Simulation summary

Formula & Symmetry & observed & Theory & Result \\
\hline
Li$_{3}$TaO$_{4}$ (lithium orthotantalate) & P2/c & - & r2SCAN meta-GGA & high-frequency edge of the phonon DOS 830 1/cm; zone-center wavenumber ν$_{LO}$ of the highest longitudinal mode 830 1/cm; average phonon wavenumber 378 1/cm; Debye temperature θ$_{D}$ from the average phonon frequency 725 K; largest gap in the phonon spectrum 14 1/cm; energy of zero-point lattice vibrations 70.3 meV per atom \\
CoGa$_{5}$Lu & P4/mmm & Debye temperature 344 K (calorimetric, T^3 term of heat capacity from earlier work) & r2SCAN meta-GGA & high-frequency edge of the phonon DOS 268 1/cm; average phonon wavenumber 155 1/cm; Debye temperature θ$_{D}$ from the average phonon frequency 297 K; largest gap in the phonon spectrum 0 1/cm; energy of zero-point lattice vibrations 28.8 meV per atom; constant-volume specific heat (Cv, 298 K) 0.284 J/g·K \\